Computed values

1. LiScU2O4Cl8 (C2/m, no. 12): hybrid DFT (HSE06) theoretical band-gap energy 3.47 eV
2. Li7BiTe2 (Immm, no. 71): hybrid DFT (HSE06) theoretical band-gap energy 1.66 eV
3. AgAu2Sc2InO6 (C2/m, no. 12): HSEsol theoretical band-gap energy 2.20 eV
4. Yb6Nb13C18 (R-3, no. 148): DFT (r2SCAN) magnetization M 0.00 Bohr magnetons per atom
5. Ca3Si2O7 (P21/c): DFT (r2SCAN) K_0 93 GPa
6. CsSc5Hf2Se6S6 (C2/m): r2SCAN+rVV10 weighted surface energy of the Wulff shape 0.41 J/m2, percentage of total facet area from the dominant form in the equilibrium morphology 52 %, flatness of the Wulff construction 2.27, equilibrium crystal shape (ECS) elongation 1.09, Wadell sphericity of the Wulff polyhedron 0.79, formation energy of a 5 nm nanoparticle -1.847 eV per atom
7. Mg3FeO4 (Pm-3m, no. 221): DFT (r2SCAN) (remark: the magnetic order is undecided) largest atomic magnetic moment 3.32 μ_B, magnetisation μ_0M 0.00 T
8. Mg15Hf16OsN32 (P-4m2), temperature: 300, carriers: holes, doping: 19: DFT (r2SCAN) effective polar optical phonon energy ħω_po 66 meV, P-wave modulus (AMSET input) 425 GPa
9. FeIrTa2O8 (Cmm2, no. 35): r2SCAN+U (remark: the magnetic order is undecided) largest atomic magnetic moment 3.96 μ_B, magnetisation μ_0M 0.09 T, abs(P(E_F)) 96 %, energy change from FM to the most stable non-FM ordering -53 meV per magnetic atom
10. Ag2ZnBr2Cl2 (F-43m, no. 216): a hybrid's calculation of manganese's light (HSE06 ΔSCF on r2SCAN+U's structure, scaled to measurement) Mn²⁺ emission energy 2.4 eV
11. LiBaP (P63/mmc, no. 194): the study of doping limits (r2SCAN, against HSE06's band edges) p-type doping limit above the VBM -0.17 eV, n-type doping limit below the conduction band minimum -0.23 eV
12. CsHf2Ti4GaSi9Te2 (Pmm2, no. 25): r2SCAN+rVV10 shear modulus 74 GPa, Young's modulus (Y) 177 GPa
13. GaGeTe (R-3m): r2SCAN+rVV10 ρ 5.38 g/cm3, decomposition energy (negative if stable) -3 meV atom⁻¹, atomization energy per atom 3.47 eV per atom; vs experiment: density 5.3 g/cm³ (rhombohedral, directly measured, below X-ray density)
14. LaBN2 (P-1, no. 2): DFT (r2SCAN) ρ 5.78 g/cm3, decomposition energy (negative if stable) -12 meV atom⁻¹, atomization energy per atom 6.49 eV per atom
15. Tl2CaO2 (R-3m, no. 166), start: r²SCAN: G₀W₀@r2SCAN minimum direct band gap E_g (G0W0 on r2SCAN) 2.72 eV, difference between the direct and fundamental band gaps (G0W0 from r2SCAN) 0.01 eV
16. MnAl (Pmma): DFT (r2SCAN) largest atomic magnetic moment 3.32 μ_B, magnetisation μ_0M 0.00 T, abs(P(E_F)) 0.00 %, energy change from FM to the most stable non-FM ordering -35 meV per magnetic atom; vs experiment: MnAl (L1_0, P4/mmm): saturation magnetisation 0.704 T (298 K); MnAl (τ, P4/mmm): ordered moment 1.94 μB (for Mn)
17. LiPd4GeSi (P4/mmm): r2SCAN+rVV10 formation energy per atom -0.58 eV per atom
18. Li2MgGeS4 (I-4): DFT (r2SCAN) interband spacing to the next-higher band at the electron band edge 2.45 eV, minimum VB1–VB2 splitting over states near the VBM 0.03 eV, minimum eigenvalue of the hole effective-mass tensor 1.77 mₑ, hole effective mass in the heaviest direction 2.45 mₑ, absolute VBM offset between spin channels 0.00 eV, splitting between the top two valence bands at the VBM 0.09 eV
19. LuPaO4 (Pmmn): DFT (r2SCAN) ρ 10.31 g/cm3, decomposition energy (negative if stable) 19 meV atom⁻¹, atomization energy per atom 7.64 eV per atom
20. Co3Rh4Ge (I4/mmm, no. 139): DFT (r2SCAN) magnetization M 1.16 Bohr magnetons per atom
21. Fe8Co8Ga5Te4 (P4/mmm, no. 123): DFT (r2SCAN) formation energy per atom 0.09 eV per atom
22. FrLiAl4Sb2Te4 (P1, no. 1): hybrid DFT (HSE06) theoretical minimum direct energy gap 1.81 eV, theoretical electronic band gap E_g with SOC included 1.66 eV
23. RbDySe2 (R-3m): r2SCAN+rVV10 formation energy per atom -2.04 eV per atom
24. KMoO3F (P21/m, no. 11): DFT (r2SCAN) theoretical band-gap energy 3.62 eV